Computed values

compound	symmetry	case	method	remark	result	observed
GaAlS2Se	Cm	-1.2% uniaxial strain along [010]	PBEsol	-	E(ε) − E(0) 1.018 meV per atom; σ (uniaxial, tension positive) -1.145 GPa	-
Sc4InAl3N8	R3m	-	r2SCAN+D3(BJ)	-	hole effective mass (harmonic mean over directions) 0.606 m₀	-
TaTi2Ru	P4/mmm	same cell size and shape as ZrTi2Ru	HISS	-	average DOS within approximately ±0.2 eV of the Fermi level 0.658 states/eV per atom; average electron speed at the Fermi level 4.059 10⁵ m/s	-
BaMg6Al2	P4/mmm	-	PET-OMat-S (machine-learned potential)	-	stiffness matrix element C44 33.90 GPa; Poisson's ratio (Hill) 0.254; isotropic aggregate V_P 5.062 km s⁻¹; polycrystalline transverse sound velocity 2.907 km s⁻¹; θ_D^el 327.9 K	-
CaV2O6	C2/m	under uniaxial strain of +1% in the [001] direction, other dimensions fixed	PBEsol	doubtful: a control may not isolate what it is meant to, or may not be quite as described	E(ε) − E(0) 0.364 meV per atom; σ (uniaxial, tension positive) 0.899 GPa	-
BiYF6	Fm-3m	-	r2SCAN+D3(BJ)-ATM	-	hole effective mass (harmonic mean over directions) 0.804 m₀	-
CdSe	P42/mnm	+2.4% shear strain between [110] and [001]	HSE06	-	softest optical mode frequency at q = 0 (negative if unstable) 17.52 cm^-1	-
LuAuSi	P6_3mc	-	HSE06	without LO-TO splitting	ω_max(Γ) 301 cm^-1	-
Mg4CdZnO6	P2/m	-	r2SCAN	-	cell volume per atom 10 Å³ per atom	-
TaMo6	R-3m	+2% biaxial strain in the (0001) plane, other dimensions held	HSE06	-	average DOS within approximately ±0.2 eV of the Fermi level 0.348 states/eV per atom; E(ε) − E(0) 23.80 meV per atom; mean in-plane stress (negative in compression) 11.57 GPa	-
CuAg3Ge2S4Te2	P1	-	r2SCAN+D3(BJ)	-	cell volume per atom 24 Å³ per atom	-
KGeO2H	Cmcm	-	SevenNet-0 (machine-learned potential)	without LO-TO splitting	ω_max(Γ) 1984 cm^-1	-
TiMoCN	P4mm	same cell size and shape as TiNbCN	revTPSS	-	average DOS within approximately ±0.2 eV of the Fermi level 0.589 states/eV per atom	-
ZrHf2Mo	P4/mmm	-	optB88-vdW	-	theoretical band gap 0.0 eV	-
WHfTaC3	Imm2	-	PBEsol	-	isotropic aggregate V_P 6.502 km s⁻¹; polycrystalline transverse sound velocity 3.853 km s⁻¹; θ_D^el 570.8 K	-
Ta4Pt	Fmmm	-	r2SCAN	-	softest optical mode frequency at q = 0 (negative if unstable) 44.30 cm^-1	-
ZrVPb	I4/mmm	-	HSE06	-	stiffness matrix element C33 193.7 GPa; stiffness matrix element C44 64.04 GPa; Poisson's ratio (Hill) 0.330	-
Hg2Ag3	C2/m	-	LDA	-	cell volume per atom 18 Å³ per atom	-
ordered Mg0.25Zn0.75O	R3m	-	PBEsol	doubtful	c-axis component of the lattice thermal conductivity tensor at 300 K 22.32 W m-1 K-1	-
Sr2AsCl	R-3m	+3% biaxial strain in the (0001) plane, other dimensions held	LDA	without LO-TO splitting	ω_max(Γ) 156 cm^-1	-
TiNbMo	Imma	-	optB86b-vdW	doubtful: it includes the strain energy of another functional's geometry	formation energy per atom 0.1 eV/atom	-
CsH2N	Cm	-1% biaxial strain in the (100) plane	PET-MAD-S 1.6 (machine-learned potential)	doubtful: it relaxed to a cell whose proportions differ from the given one's by over 8%	softest optical mode frequency at q = 0 (negative if unstable) 84.22 cm^-1	-
ScNbO4	I4_1/a	-	r2SCAN	-	cell volume per atom 11 Å³ per atom	-
KMg2BO3Cl2	R32	-	PBEsol	-	conduction-band effective mass 0.51 m₀	-
Mg3PtZn2	P4/mmm	-	MACE-MPA-0 (machine-learned potential)	-	cell volume per atom 17 Å³ per atom	-
Ca2CuO3	Immm	+1.5% [001] uniaxial strain	PET-MAD-S 1.6 (machine-learned potential)	-	cell volume per atom 12 Å³ per atom	unstrained Ca2CuO3 (Immm): volume 12.56 Å³/atom (diffraction)
In2GaAlP4	P3m1	2 GPa	PET-MAD-S 1.6 (machine-learned potential)	-	softest optical mode frequency at q = 0 (negative if unstable) 47.19 cm^-1	-
Sc2InAl3N6	P3m1	-	PET-MAD-S 1.6 (machine-learned potential)	-	formation energy per atom -1.4 eV/atom	-
Li2CdSnTeSe3	Cm	-	mBJ	doubtful	hole effective mass (harmonic mean over directions) 0.643 m₀	-
CaCuNiP2	I-4m2	-	HSE06	-	average DOS within approximately ±0.2 eV of the Fermi level 0.190 states/eV per atom; G_Hill 77.05 GPa; E_Hill 189.4 GPa; stiffness matrix element C11 211.0 GPa; stiffness matrix element C12 53.96 GPa; stiffness matrix element C13 73.37 GPa	-
LiAgPb2I6	R3	at 2 GPa	r2SCAN+SOC	-	cell volume per atom 35 Å³ per atom	-
CaP4	P2_1/c	-	r2SCAN	-	softest optical mode frequency at q = 0 (negative if unstable) 84.67 cm^-1; average κ_L at 300 K 5.146 W m-1 K-1; orientation-averaged phonon thermal conductivity at 300 K for isotopically pure material 5.166 W m-1 K-1	-